First-principles data

- Ba2CdAs2 (space group Cmc2_1): r²SCAN density 5.42 g/cm³, energy above competing phases -70 meV/atom, cohesive energy 3.34 eV/atom
- MoS2:Nb (20% WS2, [Nb] = 10^17.5 cm⁻³, growth temperature 1025 °C, anion share 0.7): r2SCAN log10 of the holes per cm³ 17.24, acceptor level 0.100 eV, log10 of the solubility per cm³ 20.77, supersaturation -1.43 eV
- LaAcAl4 (space group P6/mmm): r²SCAN net magnetic moment 0.0 μB/atom
- Ir contact to As-passivated Si(110): LDA log10 of the density of mid-gap states 14.38 per eV and cm², work of separation 1.87 J/m², pinning slope S -0.019
- half-Heusler TiPtSn (space group F-43m): r2SCAN+rVV10 net magnetic moment 0.0 μB/atom
- Au2PbP2 (space group Cmcm): r²SCAN formation energy -0.2 eV/atom
- GdRhAl4Si2 (space group P4/mmm): r²SCAN density 5.02 g/cm³, energy above competing phases 2 meV/atom, cohesive energy 4.74 eV/atom, states at Fermi level 0.26 per eV per atom
- KCuSe (space group P6_3/mmc): r²SCAN volume 24 Å³/atom; vs experiment: volume 24.06 Å³/atom (diffraction)